Simulation summary

trigonal Ba1 Mn1 O6 Te1 [P312] | r²SCAN+U with the gap of HSE06, with independent particles | extinction coefficient k of the film at 193 nm 0.88 | 193 nm refractive index (RI) of the film 2.23
hexagonal yttria [P-3m1], temperature: 300 | HSE06 | c-axis lattice thermal conductivity at 300 K from the Boltzmann transport equation with HSE06 5.03 W/(m K); vs observed: Y2O3 (Ia-3): thermal conductivity = 14.8 W/(m K) (polycrystal, 99.99% dense, 295 K, laser flash)
hexagonal Cu2 Hf1 [P6/mmm] | r²SCAN, harmonic | lowest Γ-point optical phonon frequency (r2SCAN, negative if imaginary) 121 1/cm | maximum Γ-point phonon frequency ω<sub>max</sub> (r²SCAN, no non-analytic term correction) 241 1/cm | lowest wavenumber of the cell-doubling phonons calculated with r2SCAN (negative if imaginary) -21 1/cm | r²SCAN minimum phonon frequency (negative if imaginary, otherwise set to 0) -21 1/cm | highest r2SCAN phonon frequency 253 1/cm
tetragonal Ge1 Th2 (111) surface [I4/mcm] | r²SCAN | surface energy σ 1.37 J/m²
orthorhombic As1 Ge4 Th5 [Immm] | r²SCAN | bulk modulus K 94 GPa
Y3Ge7 [Cmmm], (131) surface | r²SCAN | work function φ 3.87 eV
RaSr3Zr4O12 [P4/mmm] | r²SCANh | theoretical bandgap energy 4.64 eV
hexagonal B1 Ba3 O3 P1 [P6<sub>3</sub>/mmc] | DD-r²SCANH with spin-orbit coupling | theoretical bandgap energy 2.87 eV
hexagonal Ga1 Ni3 Te2 [P6<sub>3</sub>/mmc] | r²SCAN+rVV10 | bulk modulus K 57 GPa
MgP4 [P21/c], gap: HSE06, wavelength: 589, thickness: 500 | an independent-particle absorption spectrum (r²SCAN, shifted to HSE06's gap) | theoretical absorption onset offset E<sub>onset</sub> − E<sub>g</sub> 0.68 eV | refractive index at 589 nm 3.39 | optical anisotropy Δn (589 nm) 0.373
orthorhombic palladium diselenide [Pbca] | r²SCAN+rVV10 | density 6.69 g cm⁻³ | E<sub>hull</sub> (compound itself excluded from the hull) 9 meV atom⁻¹ | energy of cohesion 3.60 eV/atom; vs observed: density = 6.77 g/cm³ (distorted pyrite-type orthorhombic)
orthorhombic Fe10 O29 Sr10 [Pmmm] | r²SCAN+U | absolute ratio of negative- to positive-Grüneisen mode contributions to thermal expansion at 300 K, calculated with r²SCAN+U 0.00 % | average linear thermal expansion coefficient at 300 K from r2SCAN+U in the full quasi-harmonic approximation 14.8 ×10⁻⁶ K⁻¹ | r2SCAN+U linear expansion coefficient α<sub>L</sub> along the direction of greatest thermal expansion at 300 K 14.7 ×10⁻⁶ K⁻¹ | CLTE along the lowest-expansion direction (300 K, r2SCAN+U) 12.5 ×10⁻⁶ K⁻¹ | minimum axial CTE at 300 K from r2SCAN+U 12.5 ×10⁻⁶ K⁻¹
tetragonal Hf1 O4 Sr2 [P4<sub>2</sub>/ncm] | PBE0 | total magnetic moment per atom 0.00 μB per atom
rhombohedral As2 Ge1 S4 [R-3m] | HSE06+D3 | theoretical smallest direct gap 1.08 eV | density 4.35 g cm⁻³ | E<sub>hull</sub> (compound itself excluded from the hull) 146 meV atom⁻¹
Mg2HgS3 [Fdd2] | r²SCAN+rVV10 | piezoelectric d coefficient for hydrostatic loading 0.0 pC/N | lowest principal piezoelectric d coefficient (E ∥ polar axis) -7.3 pC/N | maximum shear piezoelectric coefficient 15.0 pC/N | highest piezoelectric coupling k² for thickness-shear vibration 7.17 %
CaHfO3 [Cmcm] | r²SCAN | ΔH<sub>f</sub> -3.59 eV/atom; vs observed: CaHfO3 (Pnma): formation enthalpy = -433 kcal/mol (298 K)